Simulation summary

rock salt lead(II) selenide (space group Fm3̄m, #225) by WC => computed smallest direct gap 0.151 eV [lab value: smallest direct gap 0.29 eV (rocksalt, 300 K)]
ordered ZnSe₀.₆Te₀.₄ (space group Imm2, #44), (100) surface, thickness t = 6.2 Å by GGA-PBEsol => computed smallest direct gap 1.843 eV
MgZn5O6 (space group C2), (100) surface, 4.8 Å film by GGA-PBEsol => computed smallest direct gap 1.851 eV
4H-ZnS (space group P63mc), (11-20) surface, 3.8 Å film by RPBE => computed smallest direct gap 3.609 eV [lab value: bulk ZnS (4H, P63mc): band gap 3.85 eV]
Pb2SeTe (space group Pmc21), (110) surface, 9.5 Å film by GGA-PBE => computed smallest direct gap 0.438 eV [lab value: bulk PbSe0.5Te0.5 (alloy, Fm-3m): band gap 0.3 eV (300 K, optical gap)]
rhombohedral BiAlO₃ (space group R3c, #161), (112̄0) surface, thickness t = 8.1 Å by GGA-PBEsol => computed smallest direct gap 2.835 eV
ordered Ge₀.₂₅Si₀.₇₅ (space group Pmn2₁, #31), (100) surface, H-terminated 3.9 Å slab by HSE06@PBE => computed smallest direct gap 2.829 eV
C2 Cs2 Pd1 (space group P3̄m1, #164), (112̄0) surface, thickness t = 8.6 Å by GGA-PBE => computed smallest direct gap 1.347 eV
Lu1 O3 Y1 (space group P3m1, #156), (112̄0) surface, thickness t = 5.4 Å by BLYP => computed smallest direct gap 2.418 eV
CdO (space group P42/mnm), (001) surface, 5.4 Å film by GGA-PBEsol => computed smallest direct gap 0.469 eV [lab value: CdO (Fm-3m): smallest direct gap 2.26 eV (polycrystal, optical, degenerate n-type, annealed at 900 C, Burstein-shifted, photocurrent spectroscopy)]
gallium antimonide, (110)-oriented film, approximately 9 Å thick, with As on the outermost Sb sites by HSE06@PBE => computed smallest direct gap 1.060 eV
Ge3 S1 Se3 Sn1 (space group R3m, #160) by DFT-LDA => computed smallest direct gap 0.344 eV
alpha-germanium monotelluride, (112̄0) surface, thickness t = 16.6 Å by DFT-LDA => computed smallest direct gap 0.598 eV
ordered Sc₀.₅Al₀.₅N (space group Cm, #8), (010) surface, thickness t = 5.1 Å by GGA-PBE => computed smallest direct gap 1.997 eV
β-Sn3N4 (space group P63/m), (0001) surface, 5.2 Å film by HSE => computed smallest direct gap 0.978 eV [lab value: bulk Sn3N4 (γ, spinel, Fd-3m): band gap 1.55 eV]
stannic oxide (space group P3₂21, #154) by DFT-LDA => computed smallest direct gap 1.744 eV [lab value: SnO2 (P42/mnm): band gap 3.7 eV (n-type)]
SrBiO2Br (space group Cmcm) by HSE => computed smallest direct gap 4.446 eV
ordered Mg₀.₅Zn₀.₅O (space group P4/mmm, #123), (110) surface, thickness t = 8.6 Å by PBE+D3 => computed smallest direct gap 2.454 eV [lab value: Mg0.5Zn0.5O (alloy, P63mc): band gap 4.5 eV (film)]
Al5P3As2 (space group Imm2), (100) surface, 5.9 Å film by HSE06@PBE => computed smallest direct gap 1.192 eV
Al1 Ga2 P3 (space group P3m1, #156), (112̄0) surface, thickness t = 5.7 Å by MS2 => computed smallest direct gap 0.776 eV
Se1 Te2 Zn3 (space group P3m1, #156), (112̄0) surface, thickness t = 4.2 Å by HSE06@PBE => computed smallest direct gap 3.265 eV
ordered SnS₀.₂₅Se₁.₇₅ (space group Pm, #6), free-standing 2D crystal, layer count 1 by HSE => computed smallest direct gap 1.556 eV
aluminum monoxycarbide (space group P6̄m2, #187), (112̄0) surface, thickness t = 8.6 Å by HSE06@PBE => computed smallest direct gap 3.578 eV
Cl1 F1 Li2 (space group P4/mmm, #123), (110) surface, thickness t = 7.2 Å by HSE06@PBE (remark: doubtful: the cells may differ in a second way, such as a distortion that only some of them made, so their differences needn't come from the stated change) => computed smallest direct gap 7.763 eV
CdZnSe2 (space group P3m1), (11-20) surface, 10.3 Å film by GGA-PBE => computed smallest direct gap 1.607 eV [lab value: bulk CdZnSe2 (alloy, F-43m): band gap 2.1 eV (experimental value quoted from Adachi's 2009 compilation)]
S1 Se1 Sn1 (space group C2/m, #12) by r²SCAN+D3(BJ) => computed smallest direct gap 1.304 eV
RuTe2, (010) film, about 13 Å thick, with Se for the outermost Te by HSE => computed smallest direct gap 1.045 eV
C2 Ga1 V1 (space group P6₃mc, #186), (112̄0) surface, thickness t = 6.6 Å by PW91 => computed smallest direct gap 0.580 eV
γ-copper iodide, (110) surface, thickness t = 6.3 Å by HSE06+D3(BJ) => computed smallest direct gap 2.685 eV [lab value: bulk CuI (F-43m): band gap 3.12 eV]
B2 C1 Se1 (space group R3m, #160), free-standing 2D crystal, layer count 1 by HSE06@PBE => computed smallest direct gap 3.482 eV
Ga1 In1 S3 (space group R3c, #161), (112̄0) surface, thickness t = 6.4 Å by GGA-PBEsol => computed smallest direct gap 1.324 eV [lab value: bulk Ga1 In1 S3 (P61): band gap 2.73 eV (imaging spectroscopic ellipsometry)]
CdI2-type magnesium bromide, free-standing 2D crystal, 3 layers thick by HSE06@PBE => computed smallest direct gap 5.801 eV [lab value: bulk MgBr2 (P-3m1): band gap 8.2 eV]